DFT results

rock-salt DyAs
functional: PBE+D3
ΔHf: -1.58 eV atom⁻¹
observed: formation enthalpy -78.1 kcal/mol, or -1.69 eV/atom (NaCl structure)

rock-salt NaF (Fm3̄m)
functional: r2SCAN meta-GGA
longitudinal sound speed: 5.95 km/s
transverse sound velocity: 3.51 km/s
Debye temperature: 502 K
observed: longitudinal speed of sound 5.66 km/s (cubic, single crystal, 298 K), transverse speed of sound 3.323 km/s (NaCl structure, polycrystal, derived from elastic constants and density, VRH average), Debye temperature 492 K (NaCl structure, 298 K, from elastic constants)

A15 V3Ge (Pm-3n)
functional: BLYP
orientation-averaged shear modulus G: 31.3 GPa
aggregate Young's modulus: 88.4 GPa
isotropic Poisson's ratio: 0.411
elastic modulus C11: 206 GPa
elastic modulus C12: 145 GPa
elastic modulus C13: 145 GPa
observed: C11 296.6 GPa (single crystal, 300 K, ultrasonic pulse technique), C12 113.3 GPa (A15, single crystal, 77 K)

Nb₃Br₈ (R3̄m)
functional: AM05
remark: it relaxed far from the starting structure
ΔHf: -0.93 eV atom⁻¹

Magnéli phase Ti₄O₇
functional: vdW-DF-cx
cell volume per atom: 10.4 Å³ per atom
observed: volume 10.57 Å³/atom (diffraction)

Li₂MoO₃(TeO₃) (P2₁/c)
functional: HSE06 hybrid DFT
calculated electronic band gap: 4.28 eV

dreyerite (BiVO₄)
functional: SCAN, Reuss's bound, as under hydrostatic pressure
bulk modulus: 121 GPa
observed: BiVO4 (C2/c): bulk modulus 150 GPa

hauerite (MnS₂) (Pa3̄)
functional: AM05
orientation-averaged shear modulus G: 106 GPa
aggregate Young's modulus: 260 GPa
isotropic Poisson's ratio: 0.232
elastic modulus C11: 383 GPa
elastic modulus C12: 51.6 GPa
elastic modulus C13: 51.6 GPa

Re₂C (P6₃/mmc)
functional: r2SCANh
ΔHf: -0.11 eV atom⁻¹

SrBi2Nb2O9 (Cmc21)
functional: HSE06 hybrid DFT
ΔHf: -2.32 eV atom⁻¹

rock-salt HfC
functional: BEEF-vdW
cell volume per atom: 12.6 Å³ per atom

alpha-SnS (Pnma)
functional: r2SCAN+rVV10
cell volume per atom: 24.6 Å³ per atom
observed: volume 24.19 Å³/atom (diffraction)

NiCO₃ (R3̄c)
functional: HSEsol
cell volume per atom: 8.7 Å³ per atom
observed: volume 8.98 Å³/atom (diffraction)

H4B2O4 (P21/c)
functional: DFT (PBE)
remark: it relaxed far from the starting structure
lattice parameter along the a axis: 9.119 Å
unit-cell edge length b: 7.673 Å
unit-cell edge length c: 8.398 Å
unit cell parameter beta: 128.22 degrees

wolframite InTaO4 (P2/c), on the r2SCAN structure
functional: DD-r2SCANH with spin-orbit coupling
calculated direct band gap: 6.39 eV

Sr-åkermanite (Sr₂MgSi₂O₇)
functional: vdW-DF2
cell volume per atom: 14.6 Å³ per atom
observed: volume 13.81 Å³/atom (293 K, diffraction)